- hexagonal ordered In0.5Ga0.5S in P-6m2: r²SCAN+D3(BJ) calculated direct band gap 1.421 eV
- SnPtSe4, sheet, +2.4% biaxial strain in its plane: DFT (LDA) calculated direct band gap 1.205 eV
- trigonal Al4Te2SeS in P3m1: PBE+D3 calculated direct band gap 1.310 eV
- orthorhombic ordered GaP0.5As0.5 in Pmc21, +1.2% strain applied along the [010] axis: DFT (LDA) calculated direct band gap 0.494 eV [experimental value: GaP0.5As0.5 (alloy, F-43m): smallest direct gap 2.04 eV (polycrystal, 1e+17 carriers per cm³, 300 K, electroreflectance)]
- Ti2ZrO6 in Immm, on the lattice of Hf2ZrO6: DFT-HSE06 calculated direct band gap 2.767 eV
- hexagonal ordered InTe0.5Se0.5 in P-6m2, +3% biaxial strain parallel to (0001): DFT-HSE06 calculated direct band gap 0.158 eV
- rhombohedral Ga3AlP3As in R3m, -1.5% biaxial strain parallel to (11-20): PW91 calculated direct band gap 1.400 eV
- trigonal ordered Mg0.5Zn0.5O in P3m1, +1.6% uniaxial deformation along [0001], cell otherwise fixed: GW (G0W0@PBE) calculated direct band gap 3.322 eV [experimental value: Mg0.5Zn0.5O (alloy, P63mc): band gap 4.5 eV (film)]
- trigonal Rb4ZrPtBr12 in P-3m1: optB86b-vdW calculated direct band gap 1.430 eV
- LiNaTa2O6 in R3: DFT-PBE calculated direct band gap 3.348 eV
- HfZrO4 in P21/m, -1% biaxial strain in the (010) plane: HSE06@PBE calculated direct band gap 6.284 eV
- trigonal ordered GaTe0.75Se0.25 in P3m1: HSE06@PBE (remark: doubtful: the step to a band edge, which was taken from another method's bands, may not hold here) calculated direct band gap 0.717 eV
- cubic CsPbF3 in Pm-3m: mBJ calculated direct band gap 3.922 eV
- tetragonal RbGaH4 in I-4m2: PBE+D3 calculated direct band gap 3.856 eV
- tetragonal Ga4Sb3Bi in P-4m2: PBE0 (remark: doubtful: the k-mesh, or the interpolation on it, may be too coarse) calculated direct band gap 0.878 eV
- rhombohedral ordered Ga0.5Al1.5O3 in R3, +2.4% biaxial strain parallel to (0001): PBE+D3 calculated direct band gap 3.965 eV [experimental value: Ga0.5Al1.5O3 (alloy, R-3c): band gap 7.88 eV (film, XPS energy-loss onset)]